Compound, Symmetry, Theory, Remark, Volume [Å³/atom], expt.
In2GaAs3, #8, DFT-r2SCAN, -, 26.5, -
ordered Cd0.5Zn0.5Se, #160, DFT (LDA), -, 24.3, -
GeC (germanium carbide), #166, DFT-PBE, -, 12.7, -
HfZrMo3W, #160, SevenNet-0 (machine-learned potential), -, 18.4, -
Sc3In2GaN6, #146, DFT-PBE, -, 14.5, -
Rb2SnClI5, #107, MACE-MPA-0 (machine-learned potential), -, 44.6, -
TaHfCo3Ga, #187, AM05, -, 13.1, -
Ba2SO5, #12, PW91, -, 18.3, -
ordered Mg0.8Zn0.2O, #71, SevenNet-l3i5 (machine-learned potential), -, 9.8, -
Pd2GeSi, Pmc21, DFT-PBE, -, 15.8, -
Pd6SiGe2, #174, PET-OMat-S (machine-learned potential), -, 15.2, -
MgLiBi, #216, DFT-r2SCAN, -, 22.9, -
SnPbO2, #99, r2SCAN+rVV10, -, 18.3, -
ordered PtGe0.5Si0.5, #26, DFT-PBEsol, -, 15.5, -
NaLiCu2Hf4Se10, #38, DFT-PBE, -, 24.3, -
PtNiSi2, #31, PET-OMat-S (machine-learned potential), -, 13.8, -
Sr2LaTaAs4, #12, PET-MAD-S 1.6 (machine-learned potential), -, 26.3, -
zinc blende aluminum monophosphide, #216, PBEsol+D3(BJ), -, 20.2, -
Ga3NAs2, #119, PET-OMat-S (machine-learned potential), -, 19.1, -
ZrPtS2Se2, #6, PET-MAD-S 1.6+D3(BJ) (machine-learned potential), -, 22.2, -
HfZrMoW3, R3m, SevenNet-0 (machine-learned potential), -, 18.6, -
BaSrTiSnO6, #82, rigid-ion Morse (force field), doubtful, 13.1, -
CaPd2As2, I4/mmm, DFT-PBEsol, -, 18.6, -
hexagonal Na3P, P63/mmc, DFT-PBE, -, 23.5, "volume 23.32 Å³/atom (165 K, diffraction)"
MgZnCdHgSe4, Pm, DFT (LDA), -, 25.8, -
MgZnTi2O6, R3, DFT-r2SCAN, -, 10.3, -
HfSn3O8, #156, MACE-MPA-0 (machine-learned potential), -, 30.0, -
Li3AsO4 (lithium orthoarsenate), #31, DFT-PBEsol, -, 10.5, -
RuCoAl2, #123, SevenNet-l3i5 (machine-learned potential), -, 12.7, -
Mn2IrAu, P4/mmm, DFT-PBEsol, not the ground state, 14.3, -
Zr3C, P6322, DFT-PBEsol, -, 18.5, -
Pd3P, Pnma, SevenNet-0 (machine-learned potential), -, 14.9, volume 14.35 Å³/atom (diffraction)